r2SCAN run on La27Pt17Cu (space group P1) finished: bulk modulus = 62 GPa
r2SCAN run on Zr6CoSn2 (space group P-62m) finished: bulk modulus = 116 GPa
r²SCAN+U run on La2MgMoO6 (space group P-1) finished: bulk modulus = 152 GPa
r2SCAN run on Al8C5N (space group R-3m) finished: bulk modulus = 162 GPa
r2SCAN run on HfZrAs (space group Pnma) finished: bulk modulus = 133 GPa
r²SCAN+rVV10 run on Cu15Mg8Ge8NbTe32 (space group I-4) finished: bulk modulus = 51 GPa
r2SCAN run on Gd2RuCd (space group P4/mmm) finished: bulk modulus = 71 GPa
r2SCAN run on InZr4Te8 (space group R-3m) finished: bulk modulus = 17 GPa
r2SCAN run on CrGeO4 (space group I41md) finished: bulk modulus = 258 GPa
r2SCAN run on Ni21In2P6 (space group Fm-3m) finished: bulk modulus = 203 GPa
r²SCAN+U run on KTP-type KCr(PO4)F finished: bulk modulus = 87 GPa
r²SCAN+rVV10 run on CdIn2GeAs4 (space group I-4) finished: bulk modulus = 61 GPa
r2SCAN run on half-Heusler LiMgP (space group F-43m) finished: bulk modulus = 57 GPa
r2SCAN run on Fe3Ga4 (space group C2/m) finished: bulk modulus = 125 GPa
r2SCAN run on Ca4OF6 (space group P42/nmc) finished: bulk modulus = 86 GPa
r²SCAN+rVV10 run on tetragonal BaWO4 finished: bulk modulus = 68 GPa; vs lab value: bulk modulus 57 GPa (scheelite, powder x-ray diffraction under pressure)
r²SCAN+rVV10 run on Ca2CuGa (space group P21/m) finished: bulk modulus = 41 GPa
r²SCAN+rVV10 run on CsMgI3 (space group P63/mmc) finished: bulk modulus = 15 GPa
r²SCAN+rVV10 run on Pb27Ti2MoO33 (space group P1) finished: bulk modulus = 42 GPa
r²SCAN+rVV10 run on Ce2BiN (space group P4/nmm) finished: bulk modulus = 61 GPa
r2SCAN run on K2Zr(BO3)2 (space group R-3m) finished: bulk modulus = 78 GPa
r2SCAN run on Zr2TiN3 (space group P-3m1) finished: bulk modulus = 267 GPa
r2SCAN run on NbMo (space group Cmmm) finished: bulk modulus = 224 GPa
r2SCAN run on Ca2Pd4Ge3 (space group Cmce) finished: bulk modulus = 106 GPa
r²SCAN+rVV10 run on NaMgP (space group P4/nmm) finished: bulk modulus = 42 GPa
r²SCAN+rVV10 run on Hg8Cd3MnTe12 (space group P1) finished: bulk modulus = 43 GPa
r2SCAN run on La2Zn7Ga (space group P4mm) finished: bulk modulus = 77 GPa
r2SCAN run on FeCu3Al4 (space group P4/mmm) finished: bulk modulus = 136 GPa
r²SCAN+rVV10 run on Ca2AlO3Cl (space group P4/nmm) finished: bulk modulus = 72 GPa
r2SCAN run on Ba3CuGa2 (space group C2/c) finished: bulk modulus = 27 GPa
r2SCAN run on ZrNi4Pd (space group F-43m) finished: bulk modulus = 201 GPa
r2SCAN run on Pb3(BO3)2 (space group C2/m) finished: bulk modulus = 37 GPa